DFT results

Q: What does PBEsol+D3 give for vacancy-ordered double perovskite Rb2SnCl6?
A: The computed bandgap energy is 2.05 eV.
In experiments on it, the optical gap is 4.42 eV (powder, diffuse reflectance).

Q: What does HSE give for ordered InSe0.5S0.5 in P-6m2, No. 187?
A: The computed bandgap energy is 1.27 eV.

Q: What does GGA-PBE give for GeSe2 in I-42d, No. 122?
A: The computed bandgap energy is 1.62 eV.
Experimentally, GeSe2 (amorphous) has an optical gap of 2.24 eV (298 K, approximate).

Q: What does LDA give for CoNi4Si10 in I4/m, No. 87 ((001)-plane biaxial strain: -1%)?
A: The computed bandgap energy is 0.00 eV.

Task: estimate the GGA-PBEsol result for MgPb4Se2Te3 in I-4m2, No. 119.
Answer: computed bandgap energy 0.43 eV

Q: What does GGA-PBEsol give for a 2D form of In2Te3 (-1% equibiaxial in-plane strain)?
A: The computed bandgap energy is 0.00 eV.

Task: estimate the GGA-PBE result for Ba3SrNb2O9 in P-3m1, No. 164 ((0001)-plane biaxial strain: -1.5%).
Answer: computed bandgap energy 3.01 eV

Q: What does HSE06@PBE give for GaAl2Sb3 in P3m1, No. 156 (uniaxial [0001] strain of -1.2%)?
A: The computed bandgap energy is 0.85 eV.